Calculated properties

* ZrTi3Si3Ge (space group Pm), biaxial ε_∥ = -1.6%, (001) plane: PET-OMat-S (machine-learned potential) atomic volume 15.7 Å³/atom
* Pt2Si3 (space group P63/mmc), +0.8% biaxial strain in the (0001) plane: PET-MAD-S 1.6 (machine-learned potential) atomic volume 16.1 Å³/atom
* 2H-gallium monosulfide: LDA atomic volume 20.7 Å³/atom; vs experimental value: volume = 21.57 Å³/atom (diffraction)
* WMoSe4 (space group C2/m), -1.5% uniaxial strain along [010]: PBE+D3(BJ) atomic volume 19.6 Å³/atom
* Fe2CoMn (space group R3m), -1% biaxial strain in the (0001) plane: PBE (remark: doubtful) atomic volume 10.7 Å³/atom
* vacancy-ordered double perovskite Cs2WCl6 (space group Fm-3m): BLYP atomic volume 35.5 Å³/atom; vs experimental value: volume = 29.87 Å³/atom (293 K, diffraction)
* CrCoTe2 (space group P-3m1): SevenNet-l3i5 (machine-learned potential) atomic volume 19.8 Å³/atom
* Ru5Si3 (space group Pbam), uniaxial strain ∥ [001]: -2.4%: LDA atomic volume 12.5 Å³/atom
* Zn4P2S (space group P4/mmm): PBE atomic volume 18.1 Å³/atom
* cubic ZrO2 (space group Fm-3m): PBEsol atomic volume 10.8 Å³/atom; vs experimental value: volume = 11.34 Å³/atom (diffraction)
* trigonal elemental selenium: LDA (remark: doubtful: it relaxed to a cell whose proportions differ from the given one's by over 8%) atomic volume 23.0 Å³/atom; vs experimental value: volume = 27.26 Å³/atom (diffraction)
* VP2O7 (space group P21), +1.2% biaxial strain in the (100) plane: SevenNet-0 (machine-learned potential) atomic volume 13.5 Å³/atom; vs experimental value: unstrained VP2O7 (P21): volume = 12.38 Å³/atom (diffraction)